α-quartz SiO<sub>2</sub>
functional: MACE-MPA-0 (machine-learned potential)
volume per atom: 13.4 Å³ per atom
observed: volume 12.56 Å³/atom (diffraction)

anatase-type SnO<sub>2</sub>
functional: DFT-r2SCAN
remark: doubtful
directionally averaged hole effective mass (harmonic mean): 3.293 m_e

SiGe (space group Pmma)
functional: PW91
remark: without LO-TO splitting
highest optical phonon frequency at Γ: 465 1/cm
observed: Si0.5Ge0.5 (diamond-type random alloy, Fd-3m): highest zone-centre phonon 490 cm⁻¹ (film, 300 K, Raman scattering)

B1 GdN, at 12 GPa
functional: DFT-r2SCAN
DOS near E<sub>F</sub> (about ±0.2 eV): 0.036 states/eV per atom
spin polarization ratio near the Fermi energy: 98.54 %
largest local magnetic moment (spin contribution): 6.790 Bohr magnetons
observed: GdN (Fm-3m): ordered moment 7 μB (film, 79.4 nm, for Gd, SQUID saturation magnetisation)

In2Ga2Se3Te (space group P3m1)
functional: r2SCAN+D3(BJ)
volume per atom: 28.4 Å³ per atom

TiSiC2 (space group P3m1)
functional: DFT-PBEsol
remark: doubtful
CBM effective mass: 0.89 m_e

MgCdNF (space group P3m1), +1.5% biaxial strain in the (0001) plane
functional: PET-OMat-S (machine-learned potential)
volume per atom: 16.2 Å³ per atom

AgPd2Sn (space group F-43m), on the lattice of AgCu2Sn
functional: DFT-PBEsol
average nearest-neighbor distance ⟨d<sub>NN</sub>⟩: 2.717 Å
average distance from the Pd site to its 8 nearest neighbors: 2.717 Å

VWO<sub>5</sub> (vanadium tungsten oxide) (space group I4mm)
functional: DFT-PBEsol
heat of formation: -2.15 eV atom⁻¹

Ba<sub>3</sub>Hf<sub>2</sub>ZrO<sub>9</sub> (barium hafnium zirconium oxide) (space group P-3m1)
functional: PW91
volume per atom: 14.9 Å³ per atom

SnSi<sub>3</sub>O<sub>8</sub> (space group Immm), +1.5% biaxial strain in the (010) plane
functional: DFT-PBEsol
lattice constant a: 5.741 Å
unit-cell parameter b: 6.022 Å
c lattice constant: 6.345 Å
mass per unit volume: 5.010 g cm⁻³
average nearest-neighbor distance ⟨d<sub>NN</sub>⟩: 1.816 Å
smallest first-neighbour distance of silicon: 1.764 Å

intermetallic Pt<sub>2</sub>IrIn (space group P4/mmm)
functional: DFT-PBEsol
c<sub>13</sub>: 195.2 GPa
c<sub>33</sub>: 347.6 GPa
c<sub>44</sub>: 120.6 GPa
isotropically averaged Drude plasma energy: 5.781 eV
bare in-plane plasma frequency ω<sub>p</sub>,ab: 5.997 eV
c-axis Drude plasma frequency: 5.323 eV

Ba<sub>2</sub>FeNbO<sub>6</sub> (barium iron niobium oxide) (space group P4/mmm)
functional: AM05
remark: not the ground state
DOS near E<sub>F</sub> (about ±0.2 eV): 0.253 states/eV per atom
spin polarization ratio near the Fermi energy: -42.37 %
largest local magnetic moment (spin contribution): 3.331 Bohr magnetons

cubic MnAgRb$_2$F$_6$ (space group Fm-3m)
functional: DFT-PBEsol
DOS near E<sub>F</sub> (about ±0.2 eV): 0.214 states/eV per atom
spin polarization ratio near the Fermi energy: 100 %
largest local magnetic moment (spin contribution): 3.334 Bohr magnetons

B<sub>6</sub>N<sub>5</sub>P (space group Cm), -1.2% biaxial strain in the (001) plane
functional: DFT-PBE
volume per atom: 6.8 Å³ per atom

WMoS<sub>2</sub>Te<sub>2</sub> (space group P3m1), -0.8% uniaxial strain along [1-100]
functional: rev-vdW-DF2
average Poisson strain: 0.165 %